{"compound": "Fe3Co", "space_group": "Pm-3m", "system": "lattice fixed to that of Fe3Pt", "method": "LDA", "calculated band gap [eV]": 0.00}
{"compound": "ordered Si0.5Ge0.5", "space_group": "P3m1", "method": "GFN1-xTB (tight binding)", "calculated band gap [eV]": 0.27, "lab value": "Si0.5Ge0.5 (alloy, amorphous): optical gap = 1.43 eV (film, hydrogenated a-Si,Ge:H, about 50 at.% Ge, magnetron sputtered, Tauc plot)"}
{"compound": "ZrSi5N8", "space_group": "F-43m", "method": "LDA", "calculated band gap [eV]": 3.10}
{"compound": "MnC2O6", "space_group": "P21/c", "system": "spins alternating (001) planes", "method": "revTPSS", "calculated band gap [eV]": 2.28}
{"compound": "WSe2", "system": "sheet", "method": "HSE03", "calculated band gap [eV]": 1.84}
{"compound": "Li2PbWO6", "space_group": "P4/m", "method": "GW (G0W0 from PBE)", "calculated band gap [eV]": 0.58}
{"compound": "Cd4ZnSeS4", "space_group": "Cm", "system": "-2.4% uniaxial deformation along [010]", "method": "HSE06@PBE", "calculated band gap [eV]": 1.84}
{"compound": "TaNbO4", "space_group": "P21/c", "system": "-1.5% biaxial strain in the (010) plane", "method": "TPSS", "calculated band gap [eV]": 0.00}
{"compound": "Sn3Si3C4Ge2", "space_group": "P3m1", "method": "rSCAN", "calculated band gap [eV]": 0.00}
{"compound": "HfSnS4", "space_group": "P-3m1", "method": "r2SCAN", "calculated band gap [eV]": 1.23}
{"compound": "TiIrSi4", "space_group": "Amm2", "method": "LDA", "calculated band gap [eV]": 0.00}
{"compound": "cubic BaZrO3", "space_group": "Pm-3m", "system": "+0.8% uniaxial strain along [111]", "method": "PBE", "calculated band gap [eV]": 3.24, "lab value": "unstrained BaZrO3 (cubic perovskite, Pm-3m): band gap = 4.8 eV (powder, UV-visible spectroscopy)"}
{"compound": "TaSbO5", "space_group": "Cmcm", "system": "at 3 GPa", "method": "HSE06@PBE", "calculated band gap [eV]": 3.23}
{"compound": "Mg2ZnO3", "space_group": "Pmmm", "system": "at 6 GPa", "method": "GW (G0W0 from PBE)", "calculated band gap [eV]": 4.66}
{"compound": "Li3Sb", "space_group": "Fm-3m", "method": "PBE0", "calculated band gap [eV]": 1.69, "lab value": "band gap = 1.25 eV (β)"}
{"compound": "ordered Al1.5Ga0.5O3", "space_group": "Cm", "method": "HSE06@PBE", "calculated band gap [eV]": 5.72, "lab value": "Al1.5Ga0.5O3 (alloy, R-3c): band gap = 7.88 eV (film, XPS energy-loss onset)"}
{"compound": "CdAs2O6", "space_group": "P-31m", "method": "LAK", "calculated band gap [eV]": 2.74}
{"compound": "Hf2Nb3", "space_group": "Fmmm", "method": "PBE", "calculated band gap [eV]": 0.00}
{"compound": "hexagonal NiS", "method": "PW91", "calculated band gap [eV]": 0.00, "lab value": "band gap = 0.15 eV (hexagonal NiAs-type, low-temperature phase, single crystal, optical reflectivity)"}
{"compound": "4H-SrMnO3", "space_group": "P63/mmc", "method": "HSE03", "remark": "not the ground state", "calculated band gap [eV]": 2.26, "lab value": "SrMnO3 (4H hexagonal perovskite, P63/mmc): band gap = 2.5 eV (film, UV-Vis transmission)"}
{"compound": "stishovite (SiO2)", "space_group": "P42/mnm", "system": "under +3.6% shear between [001] and [100]", "method": "RPBE", "calculated band gap [eV]": 5.08, "lab value": "unstrained SiO2 (P42/mnm): optical gap = 8.75 eV (single crystal, 290 K, optical absorption threshold)"}
{"compound": "InB3N4", "space_group": "C2/m", "method": "HSE06@PBE", "calculated band gap [eV]": 1.34}
{"compound": "CdPbO2", "system": "two-dimensional (2D) nanosheet, biaxial strain ε_∥ = -2%", "method": "PBE+D3", "calculated band gap [eV]": 1.49}
{"compound": "rhombohedral BaTiO3", "system": "at 10 GPa", "method": "B3LYP", "calculated band gap [eV]": 3.82, "lab value": "BaTiO3 (P4mm) at ambient pressure: band gap = 3.1 eV (powder, diffuse reflectance)"}